[DFT-PBEsol] AuAlSe2 in #15: K_0 = 65 GPa
[HSE12s] ZrNi2Si2 in I4/mmm, -0.75% biaxial strain in the (110) plane: cell volume per atom = 13.3 Å³/atom [observed: unstrained ZrNi2Si2 (I4/mmm): volume = 13.61 Å³/atom (diffraction)]
[PET-OMat-S (machine-learned potential)] In4NP2As in #115: elastic stiffness constant C44 = 41.31 GPa, ν_VRH = 0.286, Vickers hardness predicted by an empirical model = 4.858 GPa, polycrystalline longitudinal elastic wave velocity v_l = 4.519 km/s, transverse acoustic velocity v_T in polycrystalline form = 2.475 km/s, Debye temperature from elastic constants = 284.4 K
[AM05] B1 cadmium(II) selenide, +2% biaxial strain in the (001) plane: calculated band gap = 0.00 eV [observed: unstrained CdSe (P63mc): band gap = 1.74 eV (300 K)]
[HISS] Ta4Mo in #166, +2.25% uniaxial strain along [11-20]: calculated band gap = 0.00 eV
[DFT-PBEsol] Sr2PbS3 in #164: Debye temperature from elastic constants = 284.0 K
[DFT-HSE06] SnGe5Si2 in Cmm2, +1.5% biaxial strain in the (001) plane: calculated minimum vertical band gap = 0.448 eV, energy relative to the unstrained structure = 4.441 meV/atom, average in-plane normal stress (+ tensile, − compressive) = 1.972 GPa
[PET-OMAD-S (machine-learned potential)] rock-salt HgO in Fm-3m: max. Γ phonon freq. (computed cell) = 319.9 1/cm
[optB88-vdW] Na2RhO2F in P-3m1: frequency of the lowest Γ-point optical mode (negative values denote imaginary frequencies) = 118.8 1/cm
[DFT-HSE06] BaIn2 in #74: calculated band gap = 0.00 eV
[DFT-PBEsol] SrCu5 in #216: ν_VRH = 0.409, polycrystalline longitudinal elastic wave velocity v_l = 3.959 km/s, transverse acoustic velocity v_T in polycrystalline form = 1.555 km/s, Debye temperature from elastic constants = 213.3 K
[DFT-PBEsol] ZrAuGa in #186: formation energy from the elements = -0.68 eV per atom